crystal, symmetry, case, functional, result, measured
KPtS6I, P312, -, MACE-MPA-0 (machine-learned potential), heat of formation 0.03 eV atom⁻¹, -
tetragonal silver tetrafluoroaurate, "I4/mcm, tetragonal", biaxially strained by +1% in the (001) plane, PET-OMat-S+D3(BJ) (machine-learned potential), volume per atom 15.2 Å³ per atom, unstrained AgAuF4 (I4/mcm): volume 15.12 Å³/atom (diffraction)